Simulation summary

PBE run on SnCSi6 (space group R3m, rhombohedral), (0001) in-plane biaxial strain of +0.5% finished: cell volume per atom = 19 Å³/atom
r2SCAN run on A-type lanthana finished: cell volume per atom = 16 Å³/atom; vs expt.: La2O3 (Ia-3): volume = 18.62 Å³/atom (diffraction)
PBE run on ordered Cd0.5Zn0.5S (space group P6_3mc, hexagonal), ordered P3m1 structure with 50% unlike-atom pairs finished: cell volume per atom = 23 Å³/atom
PBE+U run on K2Ni4Zn2O7 (space group P42/mnm) finished: cell volume per atom = 12 Å³/atom
PBE run on ordered Hf0.75Zr0.25Se2 (space group P-42m, tetragonal) finished: cell volume per atom = 24 Å³/atom
PET-OMat-S (machine-learned potential) run on ZrO2 (space group P3121) finished: cell volume per atom = 26 Å³/atom; vs expt.: ZrO2 (P21/c): volume = 11.88 Å³/atom (diffraction)
PBE+D3(BJ) run on K3SI (space group R3) finished: cell volume per atom = 41 Å³/atom
LDA run on AuCu3-type YIn3 (space group Pm-3m) finished: cell volume per atom = 23 Å³/atom; vs expt.: volume = 24.33 Å³/atom (diffraction)